Computed values

Ba$_3$Si$_6$N$_2$O$_{12}$ (space group P$\bar{3}$) was studied in GGA-PBEsol, where its theoretical smallest direct gap equals 4.938 eV.
GaScN$_2$ (gallium scandium nitride) (space group P3m1) was studied in GW (G₀W₀@PBEsol), where its theoretical smallest direct gap equals 3.232 eV.
Within PBE+D3(BJ), KLaSn2O6 (space group P4/mmm) is found to have a theoretical smallest direct gap of 1.819 eV.
Within HSE06@PBE, PbBr$_2$ (lead bromide) (space group P$\bar{3}$m1) is found to have a theoretical smallest direct gap of 3.230 eV. In the lab, PbBr2 (Pnma) shows a band gap of 4.1 eV (8 K, two-photon excitation spectroscopy).
Within RPBE, Si$_2$CO$_6$ (space group C2) is found to have a theoretical smallest direct gap of 6.865 eV.
Within PBE0, palmierite-type Sr$_3$V$_2$O$_8$ is found to have a theoretical smallest direct gap of 6.241 eV. In the lab, it shows a band gap of 3.45 eV (powder, 295 K, UV-visible diffuse reflectance).
Ge$_2$SbGaS$_5$ (space group P3m1) was studied in LAK, where its theoretical smallest direct gap equals 0.810 eV.
Sb$_2$Hf$_2$O$_7$ (space group Fd$\bar{3}$m) was studied in HSE06@PBE, where its theoretical smallest direct gap equals 3.289 eV.
An atomically thin sheet of ZrSe$_2$ (zirconium selenide) was studied in LDA, where its theoretical smallest direct gap equals 1.014 eV.
TiGeO4 (space group P-4m2) was studied in GW (G₀W₀@PBEsol), where its theoretical smallest direct gap equals 3.330 eV.
Within HSE06@PBE, a sheet of KBiCl4 is found to have a theoretical smallest direct gap of 3.878 eV.
Sb5Al3P4As4 (space group P1) was studied in GGA-PBEsol (remark: doubtful: the gap is so narrow that the bands may be crossed or inverted), where its theoretical smallest direct gap equals 0.216 eV.
Within GW (G₀W₀@PBE), HfPtS$_2$Se$_2$ (space group P2/m) (under +2.25% shear between [001] and [010]) is found to have a theoretical smallest direct gap of 1.311 eV.
cubic perovskite PbSnO$_3$ (space group Pm$\bar{3}$m) (Pmmm initial structure) was studied in HSE06, where its theoretical smallest direct gap equals 3.762 eV. In the lab, PbSnO3 (Fd-3m) shows a band gap of 2.8 eV (powder, UV-vis diffuse reflectance).
Within PBE0@PBE, Al$_4$PAs$_3$ (space group Cm) (-2.25% (001) biaxial strain, out-of-plane dimension fixed) is found to have a theoretical smallest direct gap of 3.190 eV.
Within PW91, chalcopyrite CuAlSe2 (space group I-42d) is found to have a theoretical smallest direct gap of 0.843 eV. When it is measured, the band gap is 2.67 eV (direct).